RhV [Cmcm, no. 63] was studied in HSE06, where its incompressibility equals 264 GPa.

Within optB86b-vdW, TaPt [Pmma] is found to have an atomic volume of 16 A^3/atom.

Within WC, MoW₂Ta [Immm, no. 71] is found to have a theoretical E_g of 0.0 eV.

Within PBEsol, AuCs₃Br₂ [I4/mmm, no. 139] is found to have a hole conductivity effective mass (directional harmonic mean) of 0.797 m_e, a VRH shear modulus G of 5.34 GPa, a VRH-averaged elastic modulus E of 13.90 GPa, a c11 of 18.58 GPa and a c12 of 13.35 GPa.

Sr2NiCuSb2 [P-6m2] (-1.2% biaxial strain in the (0001) plane) was studied in PBEsol+DMFT, where its largest lasting magnetic moment of any d shell in the paramagnetic regime equals 0.249 Bohr magnetons, its highest instantaneous on-site magnetic moment of the d electrons equals 0.929 Bohr magnetons and its mass enhancement m*/m equals 1.598.

Within HSE06, Ga2Al2N3P [Cmm2] is found to have a theoretical direct band gap of 0.927 eV.

4H-ZnS [P6₃mc, no. 186] (sheared by +2.25% between the [1-100] and [11-20] axes) was studied in r2SCAN (remark: without LO-TO splitting), where its highest phonon wavenumber at q = 0 (without LO–TO splitting) equals 341 cm^-1. Experimentally, unstrained ZnS (F-43m) has a highest zone-centre phonon of 277.5 cm⁻¹ (16 K, Raman scattering).

r-BN [R3m, no. 160] (uniaxially strained by +1% along [11-20]) was studied in LDA, where its atomic volume equals 9 A^3/atom. As measured, unstrained BN (F-43m) has a volume of 5.91 Å³/atom (diffraction).

Within PET-OMat-S (machine-learned potential), ZnLa₂Ca [P4/mmm, no. 123] is found to have a VRH shear modulus G of 16.42 GPa, a VRH-averaged elastic modulus E of 40.66 GPa, a c11 of 52.36 GPa, a c12 of 23.30 GPa, a c13 of 17.42 GPa and a c33 of 27.42 GPa.

NiRu₅ [P-6m2, no. 187] (uniaxially strained by +3.6% along [1-100]) was studied in HSE06, where its atomic volume equals 13 A^3/atom.

Within PBEsol, ScPtCu [Cmcm] (remark: without LO-TO splitting) is found to have a highest phonon wavenumber at q = 0 (without LO–TO splitting) of 258 cm^-1.

TaRu3Ge2 [P4/mmm] (+0.8% uniaxial strain along [001]) was studied in PBEsol, where its mean strain normal to the load axis equals -0.289 %.

Within PET-OMAD-S (machine-learned potential), PdK₂S₂ [Immm, no. 71] is found to have an atomic volume of 24 A^3/atom.

CuAsSe [P-3m1, no. 164] was studied in PET-MAD-S 1.6 (machine-learned potential), where its VRH shear modulus G equals 22.10 GPa, its VRH-averaged elastic modulus E equals 59.76 GPa, its c11 equals 102.0 GPa, its c12 equals 62.43 GPa, its c13 equals 38.01 GPa and its c33 equals 124.3 GPa.

CuCd₂BaO₄ [Amm2, no. 38] was studied in r2SCAN, where its atomic volume equals 17 A^3/atom.

oxide argyrodite Li₆PO₅Br was studied in r2SCAN, where its atomic volume equals 11 A^3/atom.

Within HISS, V5Ni [Cmmm] (at 4.5 GPa) is found to have a theoretical E_g of 0.0 eV.

Al₄MnTi₃Y₂C₂ [Fmmm, no. 69] was studied in PBEsol (remark: not the ground state), where its lowest zone-centre optic mode frequency (negative when imaginary) equals 96.60 cm^-1.

Ta2ZrSi2C5 [P3m1] was studied in PBEsol, where its atomic volume equals 13 A^3/atom.

Within WC, Bi₂CdMgK₂ [P-4m2, no. 115] is found to have an atomic volume of 33 A^3/atom.

Within PBEsol, orthorhombic MgSiN₂ [Pna2₁, no. 33] (uniaxially strained by +2.4% along [100]) is found to have a lowest zone-centre optic mode frequency (negative when imaginary) of 206.2 cm^-1, a ⟨ε_∞⟩ of 4.430 and a mean long-wavelength refractive index of 2.105.

SnGeSi₄ [I-4m2, no. 119] was studied in PET-OMAD-S (machine-learned potential), where its incompressibility equals 74 GPa.

Within r2SCAN, wurtzite-kesterite ZnAg₂SiS₄ (biaxial ε_∥ = -1.5%, (010) plane) is found to have a maximum first-shell bond length around silver of 2.565 Å and an out-of-plane strain ε_⊥ for the (010) orientation of 1.750 %.

Mn2FeNi [Pmm2] (at 4 GPa) was studied in SG4, where its atomic volume equals 10 A^3/atom.